We ran r2SCAN, of the electrons alone, at long wavelengths on SrMg2Sb2 in P-3m1, No. 164 and found that its birefringence is 0.012 and its refractive index is 2.912.
When PoTe2O6 in P21/c, No. 14 is calculated with r2SCAN, of the electrons alone, at long wavelengths, the birefringence is 0.386 and the refractive index is 2.503.
When BN in Amm2 is calculated with r2SCAN, of the electrons alone, the birefringence is 0.531 and the refractive index is 2.057. As measured, BN (cubic, F-43m) has a refractive index of 2.12. As measured, BN (hexagonal layered (hBN), P63/mmc) has a size of the birefringence of 0.9 (single crystal, at 250 nm, optically negative, imaging spectroscopic ellipsometry).
We ran r2SCAN, of the electrons alone, at long wavelengths on ordered Cs0.5Li0.5Cl in P4/nmm, No. 129 and found that its birefringence is 0.017 and its refractive index is 1.608.
We ran r2SCAN, of the electrons alone, at long wavelengths on K2PtP2 in Cmcm, No. 63 and found that its birefringence is 1.414 and its refractive index is 2.870.
We ran r2SCAN, of the electrons alone, at long wavelengths on CdSb2Se4 in R-3m, No. 166 and found that its birefringence is 0.799 and its refractive index is 4.112.
We ran r2SCAN, of the electrons alone on TiWO2F6 in Amm2, No. 38 and found that its birefringence is 0.249 and its refractive index is 1.822.
When NaPb2SbTe4 in C2/m, No. 12 is calculated with r2SCAN, of the electrons alone, the birefringence is 1.084 and the refractive index is 4.690.
We ran r2SCAN, of the electrons alone, at long wavelengths on potassium calcium bromide in Cmcm, No. 63 and found that its birefringence is 0.022 and its refractive index is 1.714.
We ran r2SCAN, of the electrons alone, at long wavelengths on Mg9Se8I2 in P-4m2, No. 115 and found that its birefringence is 0.013 and its refractive index is 2.015.
When cesium bismuth bromide perovskite is calculated with r2SCAN, of the electrons alone, the birefringence is 0.002 and the refractive index is 1.972.
When bismuth niobate in Pnna, No. 52 is calculated with HSE06, of the electrons alone, at long wavelengths, the birefringence is 0.055 and the refractive index is 2.251.
When CsBi2ClF6 in P-3m1, No. 164 is calculated with r2SCAN, of the electrons alone, at long wavelengths, the birefringence is 0.066 and the refractive index is 1.806.
We ran r2SCAN, of the electrons alone, at long wavelengths on RbB2F7 in Imm2, No. 44 and found that its birefringence is 0.016 and its refractive index is 1.293.
When silicon dioxide in C2/m, No. 12 is calculated with r2SCAN, of the electrons alone, at long wavelengths, the birefringence is 0.016 and the refractive index is 1.547. When SiO2 (amorphous, fused silica) is measured, the refractive index is 1.55 (at 200 nm). When SiO2 (quartz, P3121) is measured, the size of the birefringence is 0.009 (approximate value).
When celestite (strontium sulfate) is calculated with HSE06, of the electrons alone, at long wavelengths, the birefringence is 0.009 and the refractive index is 1.607. In experiments on it, the size of the birefringence is 0.009 (celestite, single crystal, at 589 nm) and the refractive index is 1.63 (celestite, at 589 nm).
We ran r2SCAN, of the electrons alone on brannerite-type CdV2O6 in C2/m and found that its birefringence is 0.343 and its refractive index is 2.349.
We ran r2SCAN, of the electrons alone, at long wavelengths on BaHSBr in P63mc, No. 186 and found that its birefringence is 0.070 and its refractive index is 1.778.
We ran r2SCAN, of the electrons alone on TlIF in C2/m, No. 12 and found that its birefringence is 0.484 and its refractive index is 2.090.
When alpha-bismuth(III) selenide is calculated with r2SCAN, of the electrons alone, at long wavelengths, the birefringence is 0.891 and the refractive index is 3.974.
We ran r2SCAN, of the electrons alone, at long wavelengths on LiBaLaCl6 in P3, No. 143 and found that its birefringence is 0.034 and its refractive index is 1.833.
When Ba2Ta2O7 in Cmcm, No. 63 is calculated with r2SCAN, of the electrons alone, at long wavelengths, the birefringence is 0.120 and the refractive index is 2.085.
When Na2TiO3 in C2/c, No. 15 is calculated with HSE06, of the electrons alone, at long wavelengths, the birefringence is 0.269 and the refractive index is 1.913.
We ran r2SCAN, of the electrons alone on RhTeCl in C2/m, No. 12 and found that its birefringence is 0.778 and its refractive index is 3.114.